DFT results

[DFT-HSE06] half-Heusler ScPtSb: calculated smallest direct gap = 1.31 eV, calculated band-gap energy (incl. SOC) = 0.78 eV
[r2SCAN+rVV10, for its lowest face] Cu1 Hg2 Ti2 in I4/mmm, no. 139: γs = 0.96 J/m^2, WF = 4.22 eV
[DFT-r2SCAN] Nb1 O5 P1(0 1 1) surface in P2_12_12_1, no. 19: surface energy = 1.1 J/m^2
[DFT-r2SCAN] TiSnTe in P4/nmm: D_calc = 7.24 g/cc, atomisation energy per atom = 3.85 eV per atom, DOS at EF = 0.363 per eV per atom
[DFT-r2SCAN] Al1 Hf1 Te1 in P4/nmm, no. 129: magnetization M = 0.0 Bohr magnetons per atom
[r2SCAN+rVV10] Bi1 Cl1 F7 Sb1 in P-1, no. 2: energy gain on self-trapping of an excess electron = 1.44 eV, self-trapped electron level depth = 3.24 eV, EST (electron localised on a metal or metalloid) = 1.44 eV
[DFT-r2SCAN] O6 Si2 Ti1 in C2/c, no. 15: bulk modulus B0 = 19 GPa
[DFT-HSE06] YScO3 in Ibca: calculated smallest direct gap = 5.64 eV, calculated band-gap energy (incl. SOC) = 5.61 eV [experimental value: YScO3 (phase not stated): band gap 5.8 eV (film, co-sputtered on Ge)]
[DFT-HSE06] Ca4 Na1 S4 Si1 in Pban, no. 50: calculated smallest direct gap = 1.79 eV
[DFT-r2SCAN] Co1 Pt5 Sc1 Sn1 in P4/mmm, no. 123: bulk modulus B0 = 205 GPa
[DFT-r2SCAN] Ga1 Te1 in P6_3/mmc, no. 194: calculated smallest direct gap = 1.21 eV [experimental value: Ga1 Te1 (P63/mmc): smallest direct gap 1.45 eV (film, optical transmission)]
[DFT-r2SCAN] As1 B2 P1 in Pmc2_1, no. 26: heat of formation = -0.3 eV per atom
[DFT-r2SCAN] CaB2C2 in I4/mcm, (001) surface (remark: may be polar): surface energy = 1.9 J/m^2
[r2SCAN+rVV10, without spin-orbit coupling, averaged at 300 K, over all directions] Ba1 O7 Pr2 Sc2 in P4_2/mnm, no. 136: mean hole effective mass mh* = 7.23 mₑ
[r2SCAN+rVV10] ordered GeTe0.25Se0.75 in Pmn2_1, no. 31: heat of formation = -0.1 eV per atom
[r2SCAN+rVV10] Ga6 In1 Ni8 Zr1 in P4/mmm, no. 123: shear modulus = 64 GPa, Young's modulus (Y) = 171 GPa